Computed values

[PET-OMat-S (machine-learned potential)] Mo7Ni (Im-3m) (remark: without LO-TO splitting): top optical phonon = 262 cm⁻¹
[GGA-PBEsol] Ta5C4N (R-3m) (remark: without LO-TO splitting): top optical phonon = 687 cm⁻¹
[SevenNet-0 (machine-learned potential)] Co3Ni2AgIn2 (R3m) (remark: without LO-TO splitting): top optical phonon = 197 cm⁻¹
[PET-OMAD-S (machine-learned potential)] Cu4P3Se4 (P-1) (remark: without LO-TO splitting): top optical phonon = 492 cm⁻¹
[rVV10] CrBrI2 (Cmcm) (remark: not the ground state; without LO-TO splitting): top optical phonon = 287 cm⁻¹
[PET-OMAD-S (machine-learned potential)] HgBeGe2P4 (I-4) (remark: without LO-TO splitting): top optical phonon = 546 cm⁻¹
[PET-MAD-S 1.6 (machine-learned potential)] YScAu2Sn2 (P3m1) (remark: without LO-TO splitting): top optical phonon = 206 cm⁻¹
[GGA-PBEsol] CuAu-ordered InGaP2 (P-4m2), +1.2% biaxial strain in the (001) plane (remark: without LO-TO splitting): top optical phonon = 330 cm⁻¹ [measured: unstrained InGaP2 (alloy, F-43m): highest zone-centre phonon = 372 cm⁻¹ (infrared transmission)]
[SevenNet-l3i5 (machine-learned potential)] Al4CuNb5 (P4/mmm) (remark: without LO-TO splitting): top optical phonon = 324 cm⁻¹
[EAM (force field)] Al2Ni3PdZr2 (P3m1) (remark: without LO-TO splitting): top optical phonon = 298 cm⁻¹
[SevenNet-l3i5 (machine-learned potential)] LiRbGeF6 (P312) (remark: without LO-TO splitting): top optical phonon = 565 cm⁻¹
[MACE-MPA-0 (machine-learned potential)] CoFeO4 (Imm2) (remark: without LO-TO splitting): top optical phonon = 501 cm⁻¹
[PET-OMat-S (machine-learned potential)] Au5Os2Si (Pbam) (remark: without LO-TO splitting): top optical phonon = 341 cm⁻¹
[MACE-MPA-0 (machine-learned potential)] Fe4CoAs4 (I4/m) (remark: without LO-TO splitting): top optical phonon = 226 cm⁻¹
[MACE-MPA-0 (machine-learned potential)] Al7Cu2Co5 (P4/mmm) (remark: without LO-TO splitting): top optical phonon = 360 cm⁻¹
[GGA-PBEsol] ZnCuAgY (F-43m) (remark: without LO-TO splitting): top optical phonon = 192 cm⁻¹